{"compound": "ScIn3GaN5", "space_group": "R3m", "system": "under biaxial strain of -2.25% in the (0001) plane, other dimensions fixed", "method": "HSE", "calculated band gap [eV]": 1.57}
{"compound": "LiSrP", "space_group": "P-6m2", "system": "under biaxial strain of +2.4% in the (11-20) plane, other dimensions fixed", "method": "GGA-PBEsol", "energy relative to the unstrained cell [meV/atom]": 8.378, "mean in-plane stress, positive in tension [GPa]": 2.419}
{"compound": "Sr2Ru4Si3Ge", "space_group": "Amm2", "system": "7.5 GPa", "method": "GGA-PBEsol", "calculated band gap [eV]": 0.00}
{"compound": "Hf2PtNiGe2", "space_group": "P-4m2", "method": "LDA", "remark": "doubtful: the gap is so narrow that the bands may be inverted", "mean electron effective mass [electron masses]": 0.66}
{"compound": "BaCu2", "space_group": "P6/mmm", "method": "optB88-vdW", "density of states within about 0.2 eV of the Fermi level [states/eV per atom]": 0.421, "mean Fermi velocity [10⁵ m/s]": 5.301}
{"compound": "CaZnOS", "space_group": "P63mc", "system": "-1.5% uniaxial strain along [11-20]", "method": "HSE", "calculated band gap [eV]": 4.03, "measured": "unstrained CaZnOS (P63mc): band gap = 3.7 eV (experimental value quoted from Sambrook et al. 2007)"}
{"compound": "InGa4P2As3", "space_group": "R3m", "method": "MACE-MPA-0 (machine-learned potential)", "volume [Å³ per atom]": 23.7}
{"compound": "BeCd3Se2Te2", "space_group": "Pmm2", "method": "HSE", "calculated band gap [eV]": 1.51}
{"compound": "Ca3Ag2Si", "space_group": "P4/mmm", "method": "r²SCAN", "density [g/cm³]": 4.162, "mean distance to the nearest neighbour [Å]": 3.138, "lattice constant a [Å]": 3.611, "lattice constant c [Å]": 11.14, "mean distance from the Si site to its 8 nearest neighbours [Å]": 3.098}
{"compound": "Ca6Se3O2", "space_group": "C2/m", "system": "under biaxial strain of -0.5% in the (001) plane", "method": "r²SCAN", "longest distance from Se to its first shell of neighbours [Å]": 2.914, "strain normal to the (001) plane [%]": 0.285}
{"compound": "FeCo2NiN", "space_group": "P4/mmm", "method": "r²SCAN", "remark": "without LO-TO splitting", "highest zone-center phonon frequency [cm⁻¹]": 728}
{"compound": "ZrOSe", "space_group": "P4/nmm", "method": "PET-OMAD-S (machine-learned potential)", "shear modulus (Hill average) [GPa]": 75.99, "Young's modulus (Hill average) [GPa]": 195.9, "elastic constant C11 [GPa]": 245.6, "elastic constant C12 [GPa]": 128.4, "elastic constant C13 [GPa]": 112.6, "elastic constant C33 [GPa]": 203.3}